Computed values

HgTeTl [Pnma, #62] by optB88-vdW => frequency of the lowest Γ-point optical mode (negative values denote imaginary frequencies) -76.93 cm-1
Mo<sub>2</sub>N<sub>3</sub>Ti [P-3m1, #164], external pressure of 1.5 GPa by PBEsol => density of states N(E) averaged over approximately E<sub>F</sub> ± 0.2 eV 0.494 states/eV per atom
Ge<sub>3</sub>Pd<sub>3</sub>PtSi [Pm, #6], under biaxial strain of +2% in the (001) plane by PBE => longest Ge–neighbour distance in the first coordination sphere 3.068 angstrom, relative change in the (001) interplanar spacing -2.126 %
Fe2PtPd [Pmmm] by SCAN => density of states N(E) averaged over approximately E<sub>F</sub> ± 0.2 eV 0.598 states/eV per atom, mean magnitude of the group velocity on the Fermi surface 4.964 10⁵ m/s, spin polarisation near the Fermi level -50.70 %, maximum spin magnetic moment on a single atom 3.201 Bohr magnetons
Cl<sub>8</sub>Li<sub>6</sub>Mn [Fm-3m, #225] by PBE => atomic volume 18.6 Å³ per atom
CdInO<sub>4</sub>Sc [R3m, #160], external pressure of 7.5 GPa by PBEsol => frequency of the lowest Γ-point optical mode (negative values denote imaginary frequencies) 49.13 cm-1
HfTaS2Te2, sheet, -0.5% biaxial strain in its plane by r2SCAN => mean nearest-neighbour distance 2.597 angstrom, distance between the outermost atomic planes 3.794 angstrom, shortest bond length from Te to its first coordination sphere 2.814 angstrom, longest Te–neighbour distance in the first coordination sphere 2.862 angstrom
MnPS<sub>3</sub> [C2/m, #12], under biaxial strain of +2.4% in the (001) plane by rev-vdW-DF2 => theoretical E<sub>g</sub>^dir 1.150 eV; vs expt.: unstrained MnPS3 (layered MPS3 structure, C2/m): band gap = 2.94 eV (5 K, optical)